DFT results

hybrid DFT (HSE06) gives Rh substituting for Zn in zinc-blende ZnS [F-43m] (6.25% Rh) a lattice parameter a of 5.433 Å, an avg. dopant–NN distance (4 neighbors) of 2.393 Å and a volumetric strain based on volume per atom of 0.413 %.

hybrid DFT (HSE06) predicts that CaYO2Cl [C2/m] has a lattice parameter a of 12.12 Å, a length of lattice vector b of 3.979 Å and a unit-cell parameter c of 7.950 Å.

r2SCAN+rVV10 predicts that Mo2SSe3 [Pmm2] has a lattice parameter a of 3.271 Å, a length of lattice vector b of 12.96 Å and a unit-cell parameter c of 5.664 Å.

r2SCAN+rVV10 gives Ti_W in 2H-tungsten ditelluride (25% Ti substitution) a lattice parameter a of 3.587 Å, a unit-cell parameter c of 14.12 Å, an avg. dopant–NN distance (6 neighbors) of 2.748 Å and a volumetric strain based on volume per atom of 2.101 %.

DFT (r2SCAN) gives Ge_In (site 1 of 2) in Na₃InP₂ [P2₁/c, no. 14] (1 in every 8 substituted) a lattice parameter a of 9.388 Å, a length of lattice vector b of 7.330 Å, a unit-cell parameter c of 15.28 Å, an avg. dopant–NN distance (4 neighbors) of 2.494 Å and a volumetric strain based on volume per atom of -0.297 %.

DFT (r2SCAN) gives Fe_Ir in Cr₅Ir [P4/mmm, no. 123] (1 in every 4 substituted) (remark: doubtful) a lattice parameter a of 2.966 Å, a unit-cell parameter c of 8.905 Å, an avg. dopant–NN distance (14 neighbors) of 2.722 Å and a volumetric strain based on volume per atom of -0.804 %.

DFT (r2SCAN) gives weberite strontium pyroantimonate a lattice parameter a of 7.483 Å, a length of lattice vector b of 10.40 Å and a unit-cell parameter c of 7.714 Å. Experimentally, it has a = 7.456, b = 10.371, c = 7.686 Å (powder, on the paper's own axes).

DFT (PBEsol) predicts that a (100)-cut slab of SrPd₂Si₂ (ca. 8 Å thick) has a lattice parameter a of 4.261 Å, a length of lattice vector b of 9.957 Å, a mean nearest-neighbour distance of 2.554 Å and a vertical distance between the top and bottom atoms of 6.587 Å.

DFT (r2SCAN) gives In_Ge (site 2 of 5) in SnGe₅Se₃Te₃ [Cm, no. 8] (20% In substitution) a lattice parameter a of 15.04 Å, a length of lattice vector b of 4.109 Å, a unit-cell parameter c of 12.06 Å, an avg. dopant–NN distance (3 neighbors) of 2.829 Å and a volumetric strain based on volume per atom of 1.308 %.

DFT (r2SCAN) predicts that Ag₄AuSnBi₂ [P4̄m2, no. 115] has a lattice parameter a of 4.371 Å, a unit-cell parameter c of 9.098 Å, a ρ of 11.13 g/cm3, a mean nearest-neighbour distance of 3.059 Å and an average bond length from Bi to its 12 closest atoms of 3.135 Å.

DFT (r2SCAN) gives Mo_Co in Heusler TiCo₂Al (1 in every 16 substituted) (remark: doubtful) a lattice parameter a of 5.828 Å, an avg. dopant–NN distance (8 neighbors) of 2.563 Å and a volumetric strain based on volume per atom of 1.477 %.

DFT (r2SCAN) predicts that Cr₂Si₂O₇ [C2/m, no. 12] (remark: not the ground state) has a lattice parameter a of 6.168 Å, a length of lattice vector b of 8.246 Å and a unit-cell parameter c of 4.616 Å.

DFT (PBEsol) gives a (0001) film of Ca2Mg4Zn (about 15 Å thick (on the ordered crystal's own axes)) a lattice parameter a of 5.209 Å, a mean nearest-neighbour distance of 2.951 Å and a vertical distance between the top and bottom atoms of 12.85 Å.

DFT (r2SCAN) gives Hg₂GeSe₄ [I4̄, no. 82] a lattice parameter a of 5.760 Å and a unit-cell parameter c of 11.48 Å. In the lab, Hg2GeSe4 (I-4) shows a = 5.678, c = 11.25 Å (low-temperature tetragonal).

DFT (PBEsol) gives Zn₃Se₂Te [F222, no. 22] a lattice parameter a of 5.793 Å, a length of lattice vector b of 5.794 Å, a unit-cell parameter c of 17.29 Å, a ρ of 5.513 g/cm3, a mean nearest-neighbour distance of 2.484 Å and an average bond length from Te to its 4 closest atoms of 2.592 Å.

DFT (r2SCAN) gives Zr₆RhAs₂ [P31m, no. 157] a lattice parameter a of 7.590 Å and a unit-cell parameter c of 3.604 Å.